Computed values

Q: What does r2SCAN+rVV10 give for tetragonal Mo2MnB2 (P4/mbm)?
A: The maximum local magnetic moment is 2.72 μB, the saturation magnetisation μ_0M_s is 0.00 T, the magnitude of the spin polarisation P at the Fermi energy is 0.00 % and the energy of the lowest non-ferromagnetic order relative to the ferromagnetic state is -20 meV per magnetic atom.

Task: estimate the r²SCAN result for triclinic Zr2AgSi (P-1).
Answer: formation energy -0.6 eV/atom

Q: What does r²SCAN give for cubic Mn2MoSi (Fm-3m)?
A: The net magnetization is 0.0 μB per atom.

Q: What does r2SCAN+rVV10 give for rhombohedral Fe2HfSe4 (R-3m)?
A: The density is 6.32 g/cm³, the formation energy ΔEcp relative to the most competing phases is 18 meV per atom, the atomization energy per atom is 4.77 eV/atom and the electronic density of states at the Fermi level N(EF) is 0.08 per eV per atom.

Task: estimate the r2SCAN+U result for rhombohedral Mn5O8 (R-3).
Answer: cell volume per atom 11 Å³/atom
Experimentally, Mn5O8 (C2/m) has a volume of 10.42 Å³/atom (diffraction).

Task: estimate the r2SCAN+rVV10 result for SnMoO5 (P21/c).
Answer: formation energy -2.0 eV/atom

Task: estimate the r2SCAN+rVV10 result for Zn3TeSe2O4 (P1).
Answer: calculated minimum vertical gap between the valence and conduction bands 1.03 eV

Q: What does r²SCAN give for ZrAl3-type Pd3Tl?
A: The net magnetization is 0.0 μB per atom.